DFT results

According to PET-OMat-S (machine-learned potential), PbS (P6$_3$/mmc) has a volume of 33.0 Å^3/atom. In the lab, PbS (Fm-3m) shows a volume of 25.91 Å³/atom (150 K, diffraction).

At the rev-vdW-DF2 level, ordered W$_{0.5}$Mo$_{0.5}$SeTe (P3m1) (biaxial ε$_∥$ = +3%, (0001) plane) shows a mean in-plane stress σ$_∥$ (positive = tensile) of 4.852 GPa.

At the PET-OMat-S (machine-learned potential) level, AlTi$_4$GeC$_2$ (P$\bar{6}$m2) shows a c$_{44}$ of 110.3 GPa.

According to DFT (PBEsol), ordered Sc$_{0.5}$Al$_{0.5}$BN$_2$ (R3m) (keeping the GaAlB$_2$N$_4$ lattice) has a theoretical bandgap of 2.67 eV.